First-principles data

At the PBE+D3(BJ) level, trigonal Al₄Se₃S (P3m1) (under biaxial strain of -1.5% in the (0001) plane) shows an energy difference ΔE with respect to the unstrained lattice of 4.183 meV per atom and a half-trace of the in-plane stress tensor (compression negative) of -1.884 GPa.
According to r2SCAN, tetragonal Sr₂TiNbO₆ (P4/mmm) (+2.4% axial strain along [110] at fixed cross-section) has a mean nearest-neighbour (NN) spacing of 2.149 Å, a shortest Sr nearest-neighbour distance of 2.748 Å and a distance from Sr to its farthest first-shell neighbor of 2.917 Å.
As measured, Y2CrSbO7 (pyrochlore, Cr/Sb disordered, Fd-3m) has a saturation moment per atom of 0.2355 μB (powder, in a saturating field, SQUID magnetometry). At the r2SCAN level, orthorhombic Y₂CrSbO₇ (Imma) shows a net spin moment of 0.3 μB/atom.
According to PBE, trigonal GaAlNP (P3m1) (+2% biaxial strain in (0001), no Poisson relaxation) has an energy difference ΔE with respect to the unstrained lattice of 9.474 meV per atom and a half-trace of the in-plane stress tensor (compression negative) of 4.713 GPa.
At the r2SCAN level, monoclinic Sn₂GeSi (C2/m) shows a cell parameter a of 8.482 Å, a lattice constant b of 8.592 Å, a unit cell dimension c of 6.118 Å, a crystallographic density Dx of 5.038 g/cc, a mean nearest-neighbour (NN) spacing of 2.537 Å and an angle β between the conventional lattice vectors a and c of 90.03 deg.
At the PET-MAD-S 1.6+D3(BJ) (machine-learned potential) level, trigonal Ga₂AlP₃ (P3m1) shows a Voigt–Reuss–Hill shear modulus of 49.10 GPa, an E_Hill of 122.8 GPa, an elastic constant C11 of 157.5 GPa, an elastic constant C12 of 49.21 GPa, an elastic constant C13 of 39.04 GPa and an elastic constant C33 of 169.0 GPa.
According to PBEsol, tetragonal LiNiH₂ (P4/mmm) (pressure: 10 GPa) has a V/N of 6 Å3/atom.
According to PBE, rhombohedral Ag₂Cu₂Al (R3m) (uniaxial strain ε = +3.6% along [0001]) (remark: doubtful: the k-mesh, or the interpolation on it, may be too coarse) has a density of states N(E) averaged over approximately EF ± 0.2 eV of 0.301 states/eV per atom.
In experiments on unstrained Ti (hcp (A3), P63/mmc), a = 2.95, c = 4.7 Å. In experiments on unstrained Ti (α, hexagonal, P63/mmc), the density is 4.5 g/cm³. At the PBEsol level, α-titanium (uniaxial strain ε = +4.5% along [112̄0]) shows a unit cell dimension c of 4.509 Å, a crystallographic density Dx of 4.736 g/cc, a mean nearest-neighbour (NN) spacing of 2.805 Å, a shortest Ti nearest-neighbour distance of 2.805 Å, a distance from Ti to its farthest first-shell neighbor of 3.027 Å and an average Poisson strain of -1.739 %.
At the rigid-ion Morse (force field) level, tetragonal barium metatitanate (P4mm) (+1.5% biaxial strain in (100), no Poisson relaxation) (remark: doubtful) shows an energy difference ΔE with respect to the unstrained lattice of 6.104 meV per atom and a half-trace of the in-plane stress tensor (compression negative) of 4.886 GPa.
At the WC level, a free-standing 2D crystal of diarsenic tritelluride shows an electron affinity χ of 4.1 eV.
According to PBE, Ge7Si (P3m1) (+0.5% biaxial strain in the (0001) plane) has an energy difference ΔE with respect to the unstrained lattice of 0.629 meV per atom and a half-trace of the in-plane stress tensor (compression negative) of 0.800 GPa.
According to CHGNet 0.3.0+D3(BJ) (machine-learned potential), orthorhombic dibismuth triselenide (Pnma) (under biaxial strain of +1% in the (100) plane) has an energy difference ΔE with respect to the unstrained lattice of 0.531 meV per atom and a half-trace of the in-plane stress tensor (compression negative) of 0.316 GPa.
According to PBEsol, SnSi7 (P-4m2) (on the lattice of GeSi7) (remark: doubtful: the gap is so narrow that the bands may be crossed or inverted) has a theoretical band gap of 0.0 eV.
According to r2SCAN, rhombohedral Hf₄ZrN₅ (R3̄m) (remark: doubtful: it includes the strain energy of another functional's geometry) has a formation energy of -2.0 eV per atom.
At the PBE level, monoclinic Sr₂PbSnO₆ (C2/m) (under biaxial strain of +4.5% in the (001) plane) shows a distance from Sn to its farthest first-shell neighbor of 2.148 Å and an out-of-plane strain ε⊥ for the (001) orientation of -3.331 %.
According to PW91, orthorhombic NaLiC₂ (Imm2) (under biaxial strain of +3% in the (010) plane) (remark: doubtful) has a hole eff. mass (directional harmonic avg.) of 2.086 m0.
At the PET-OMat-S (machine-learned potential) level, rhombohedral CoNi₂Cu (R3m) shows a V/N of 11 Å3/atom.
At the PET-OMAD-S (machine-learned potential) level, hexagonal PbHCl (P6₃/mmc) shows a V/N of 19 Å3/atom.
According to r²SCAN+rVV10, a free-standing 2D crystal of VSeTe (uniaxial Δa/a0 = +1%, with a the shortest lattice vector) has a conduction-band effective mass of 0.78 m0.
According to PET-MAD-S 1.6+D3(BJ) (machine-learned potential), trigonal copper indium disulfide (P3m1) has a relative total energy (I4̄2d phase taken as zero) of 78.70 meV per atom.
According to PET-OMat-S+D3(BJ) (machine-learned potential), a free-standing 2D crystal of ZrTiS₂Se₂ (ΔL/L0 = +2% along the in-plane direction orthogonal to a shortest lattice vector, other dimensions clamped) has an energy difference ΔE with respect to the unstrained lattice of 3.131 meV per atom and a uniaxial stress (tension positive) of 1.338 N/m.
At the PBE level, monoclinic YScGaN₃ (C2/m) (using the YScAlN₃ cell parameters) shows a conduction-band effective mass of 0.35 m0.
At the PBE level, monoclinic NaHZr₂O₅ (Cm) shows a cell parameter a of 18.08 Å, a lattice constant b of 3.845 Å, a unit cell dimension c of 3.433 Å, a crystallographic density Dx of 4.010 g/cc, a mean nearest-neighbour (NN) spacing of 1.828 Å and an angle β between the conventional lattice vectors a and c of 96.40 deg.